compound	symmetry	system	experiment	method	remark	result
Pd2Ir2GeSi3	Pm	-	-	PET-OMat-S (machine-learned potential)	without LO-TO splitting	ω_max(Γ) 383 1/cm
rhombohedral Pb4S3Se	R-3m	-	-	LDA	-	calculated band gap 0.3 eV
A15 Nb3Ga	Pm-3n	-	-	PBEsol	-	N(E) within ~0.2 eV of EF 1.497 states/eV per atom
C5Si7	Cm	-	-	PBEsol	-	volume per atom 12 A^3/atom
TaCo	P-6m2	-	-	LDA	-	volume per atom 14 A^3/atom
trigonal TiCrAlC	P3m1	P3m1 ordered phase, 33% dissimilar pairs	-	MACE-MPA-0 (machine-learned potential)	-	Hill shear modulus 109.1 GPa; VRH Young's modulus 269.3 GPa; Γ-point frequency of the computational cell's topmost phonon branch 595.8 1/cm; ΔE vs. P63mc order 16.59 meV/atom; Poisson's ratio from the Hill-averaged bulk and shear moduli 0.234; polycrystalline longitudinal elastic wave velocity vl 8.226 km s⁻¹
MgHgS2	R3m	-	-	PBE	-	electron band mass 0.13 m₀
InBN2	R3m	-	-	PBE	-	volume per atom 11 A^3/atom
hexagonal CdPbSe2	P-6m2	-	-	LDA	doubtful: it includes the strain energy of another functional's geometry	E_form -0.2 eV/atom
lead monoselenide	-	free-standing 2D crystal, under an in-plane biaxial strain of +1.2%	-	PBEsol	-	hole effective mass mh* harmonically averaged over directions 0.126 m₀; strain energy per atom 3.419 meV/atom; average in-plane stress (tensile positive) 0.943 N/m
monoclinic Bi2CuSn	C2/m	under 0.5 GPa pressure	-	PBEsol	-	volume per atom 25 A^3/atom
hexagonal barium metastannate	P63/mmc	-	BaSnO3 (Pm-3m): volume = 13.87 Å³/atom (diffraction)	r2SCAN	-	volume per atom 15 A^3/atom
trigonal Ga6As2PSb3	P31m	-	-	SevenNet-l3i5 (machine-learned potential)	-	volume per atom 26 A^3/atom
monoclinic GeSi2N4	P21/m	uniaxially strained by -1.6% along [010]	-	PBEsol	-	calculated band gap 3.8 eV
hexagonal Ti3Co3Ge2Si	P-62m	-	-	LDA	doubtful: the average over energy may be far from the value at the Fermi level itself, and can even change the other way	N(E) within ~0.2 eV of EF 0.915 states/eV per atom
orthorhombic K4NaAgCl6	Cmmm	strained +2.25% in shear between [010] and [001]	-	PBE	-	mean nearest-neighbor separation 2.901 Å; shortest Ag–X distance (X in the first shell) 2.724 Å; distance from Ag to its farthest first-shell neighbor 2.724 Å